Simulation summary

- hcp lutetium, +1% [0001] uniaxial strain: PET-OMAD-S (machine-learned potential) (remark: without LO-TO splitting) top optical phonon 108 cm-1
- CsCl-type CuY: GGA-PBEsol (remark: without LO-TO splitting) top optical phonon 147 cm-1
- MgPbSeTe (R3m, rhombohedral): PET-OMAD-S (machine-learned potential) (remark: without LO-TO splitting) top optical phonon 198 cm-1
- half-Heusler NiSiTi: LDA (remark: without LO-TO splitting) top optical phonon 351 cm-1
- perovskite KZnF3 (Pm-3m), at 12 GPa: GGA-PBEsol (remark: without LO-TO splitting) top optical phonon 552 cm-1; vs measured: KZnF3 (Pm-3m) at ambient pressure: highest zone-centre phonon = 408.1 cm⁻¹ (single crystal, infrared reflectivity at room temperature)
- molybdenum niobium silicide (MoNbSi) (P3m1, trigonal): r²SCAN (remark: without LO-TO splitting) top optical phonon 428 cm-1
- RuCu2Al3 intermetallic (P4/mmm, tetragonal): GGA-PBEsol (remark: without LO-TO splitting) top optical phonon 398 cm-1
- rock-salt SrO (Fm-3m): GGA-PBEsol (remark: without LO-TO splitting) top optical phonon 209 cm-1; vs measured: highest zone-centre phonon = 224 cm⁻¹
- lithium fluoride, under 15 GPa: GGA-PBE (remark: without LO-TO splitting) top optical phonon 406 cm-1; vs measured: LiF (Fm-3m) at ambient pressure: highest zone-centre phonon = 305.2 cm⁻¹
- Ta2RuCu (P4mm): PET-OMAD-S (machine-learned potential) (remark: without LO-TO splitting) top optical phonon 216 cm-1
- IrCuAl3 intermetallic (P3m1, trigonal): PET-OMat-S (machine-learned potential) (remark: without LO-TO splitting) top optical phonon 366 cm-1
- Al3AsP2 (P3m1, trigonal): GFN1-xTB (tight binding) (remark: without LO-TO splitting) top optical phonon 414 cm-1